Computed values

As measured, Li3PO4 (Pnma) has an optical gap of 8.16 eV (single crystal, 293 K, optical absorption edge at K = 100 cm-1). With HSE06, we obtain for beta-lithium orthophosphate a calculated smallest valence-to-conduction band separation at the same k-point of 8.12 eV.